Calculated properties

MoWFe$_{2}$Ga$_{4}$Ge$_{4}$ (I$\bar{4}$2m) | MACE-MPA-0 (machine-learned potential) | volume per atom 16 A^3/atom
Cu$_{2}$GaAlO$_{4}$(001) surface (Pnnm), t$_{film}$ = 5.8 Å | DFT-PBE | E$_{vac}$ − E$_{CBM}$ 3.8 eV
MgCdSn$_{2}$O$_{6}$ (R3), In$_{\mathrm{Sn}}$ defect (site 2 of 2), 12.5% In-doped | DFT-PBEsol (remark: doubtful) | total spin magnetic moment of the cell 1 Bohr magnetons | maximum spin magnetic moment on a single atom 0.077 Bohr magnetons
bcc Fe (Im-3m), (111) surface, 4.9 Å film | DFT-PBE | work function 4.0 eV [observed: work function 4.81 eV ((111) face)]